At the r²SCAN+D3(BJ) level, Li3NbO4 (I-43m) shows a formation energy of -2.67 eV per atom.
At the HSE06 hybrid DFT level, SrSnS2F (P4/nmm) (remark: doubtful: it includes the strain energy of another functional's geometry) shows a formation energy of -1.84 eV per atom.
According to DFT (PBEsol), Rh2MnSb (I4/mmm) has a formation energy of -0.32 eV per atom.
According to DFT (PBEsol), AuAg7Hf (Imm2) has a formation energy of 0.00 eV per atom.
According to SOGGA, Al4Ni2Co (C2/m) (remark: doubtful: it includes the strain energy of another functional's geometry) has a formation energy of -0.51 eV per atom.
At the DFT (PBEsol) level, Cd2MgS3 (Cc) shows a formation energy of -0.88 eV per atom.
According to MS-B86bl, Zn3MgCa4 (I4/mmm) (remark: doubtful: it includes the strain energy of another functional's geometry) has a formation energy of -0.12 eV per atom.
At the DFT (PBEsol) level, TiGe2 (P6_222) shows a formation energy of -0.51 eV per atom.
According to rVV10, a freestanding sheet of MoCu2Cl6 (R3) (1 layer) has a formation energy of -0.79 eV per atom.
At the DFT-LDA level, Y3In3Se2S4 (P1) (remark: doubtful: it includes the strain energy of another functional's geometry) shows a formation energy of -1.42 eV per atom.
Experimentally, NbSn0.3333 (alloy, Pm-3n) has a formation enthalpy of -21.59 kJ/mol, or -0.1678 eV/atom (298 K, Knudsen effusion mass spectrometry at high temperature). At the PET-OMat-S (machine-learned potential) level, A15 Nb3Sn (Pm-3n) shows a formation energy of -0.18 eV per atom.
According to r2SCAN meta-GGA, FeY2C2 (C2/m) (remark: doubtful) has a formation energy of -0.37 eV per atom.
At the PET-MAD-S 1.6 (machine-learned potential) level, PdLaP (P6_3/mmc) shows a formation energy of -1.44 eV per atom.
At the r2SCAN meta-GGA level, Al2Ni4ZrSc (P-6m2) shows a formation energy of -0.62 eV per atom.
At the RPA@r²SCAN level, Ga2BN3 (Amm2) shows a formation energy of -0.51 eV per atom.
According to DFT (PBEsol), C15 V2Ta (Fd-3m) has a formation energy of -0.11 eV per atom.
At the DFT (PBEsol) level, GeSiO4 (Cc) shows a formation energy of -2.27 eV per atom.
According to r2SCAN meta-GGA, ZnBaP (C2/m) has a formation energy of -0.86 eV per atom.
At the PET-OMAD-S (machine-learned potential) level, Zn4CdS2Te3 (R3m) shows a formation energy of -0.50 eV per atom.
According to MACE-MPA-0 (machine-learned potential), ZnPdNa2O4 (P2/m) has a formation energy of -1.27 eV per atom.
At the DFT (PBEsol) level, Sn6Pb6S8Te3Se (Cm) shows a formation energy of -0.46 eV per atom.
According to vdW-DF2, Ga2Ta5C3 (R-3m) (remark: doubtful: it includes the strain energy of another functional's geometry) has a formation energy of -0.40 eV per atom.
At the DFT (PBEsol) level, RbCl2F (P4/mmm) shows a formation energy of -1.43 eV per atom.
As measured, Ga2S3 (Cc) has a formation enthalpy of -516 kJ/mol (298 K, thermochemical tables). At the PET-OMAD-S+D3(BJ) (machine-learned potential) level, Ga2S3 (Cmc2_1) shows a formation energy of -0.76 eV per atom.
According to MACE-MPA-0 (machine-learned potential), Ta4WCrZr2C8 (P-1) has a formation energy of -0.53 eV per atom.
According to HSE06 hybrid DFT, InSbSnS (R3m) (remark: doubtful: it includes the strain energy of another functional's geometry) has a formation energy of -0.23 eV per atom.
At the DFT (PBEsol) level, In3Pt2Y2 (C2/m) shows a formation energy of -0.82 eV per atom.
Measurements on CrAl4 (ε) find a formation enthalpy of -85.9 kJ/mol, or -0.178 eV/atom. According to HSE06 hybrid DFT, CrAl4 (I4/m) (remark: doubtful: it includes the strain energy of another functional's geometry) has a formation energy of 0.10 eV per atom.
According to DFT (PBEsol), AlIn2As2Sb (I-4m2) has a formation energy of -0.19 eV per atom.
At the SevenNet-0 (machine-learned potential) level, TiScMgS4 (Imma) shows a formation energy of -1.56 eV per atom.
At the BEEF-vdW level, ScGe2 (Cmcm) (remark: doubtful: it includes the strain energy of another functional's geometry) shows a formation energy of -0.51 eV per atom.
At the MS-B86bl level, a freestanding sheet of PtTaSe5 (Cmcm) (1 layer) (remark: doubtful: it includes the strain energy of another functional's geometry) shows a formation energy of -0.50 eV per atom.